Computed values

1. T′-La2CuO4 [I4/mmm], -0.75% biaxial strain in the (100) plane: r2SCAN (remark: without LO-TO splitting) highest phonon wavenumber at q = 0 (without LO–TO splitting) 496 1/cm; vs experiment: unstrained La2CuO4 (Cmce): highest zone-centre phonon 684 cm⁻¹ (10 K, infrared reflectance with Kramers-Kronig analysis)
2. Fe₃MoSi₂ [P4/mmm, tetragonal]: r2SCAN (remark: without LO-TO splitting) highest phonon wavenumber at q = 0 (without LO–TO splitting) 470 1/cm
3. CoW₂B₂ [Immm, orthorhombic]: PBEsol (remark: without LO-TO splitting) highest phonon wavenumber at q = 0 (without LO–TO splitting) 653 1/cm
4. Ru2NiAl3 [P-3m1], at 7.5 GPa: r2SCAN (remark: without LO-TO splitting) highest phonon wavenumber at q = 0 (without LO–TO splitting) 386 1/cm
5. Pb₂SnSiO₈ [C2/m, monoclinic]: PET-OMat-S (machine-learned potential) (remark: without LO-TO splitting) highest phonon wavenumber at q = 0 (without LO–TO splitting) 687 1/cm
6. MgB₂GeN₄ [I4̄2m, tetragonal], under an applied pressure of 16 GPa: r2SCAN (remark: without LO-TO splitting) highest phonon wavenumber at q = 0 (without LO–TO splitting) 989 1/cm
7. AgY₂P₂O [C2/m, monoclinic]: PBEsol (remark: without LO-TO splitting) highest phonon wavenumber at q = 0 (without LO–TO splitting) 466 1/cm
8. AlCu₂Ti [Fm3̄m, cubic], -1% equibiaxial strain in (110): HSE06 (remark: without LO-TO splitting) highest phonon wavenumber at q = 0 (without LO–TO splitting) 305 1/cm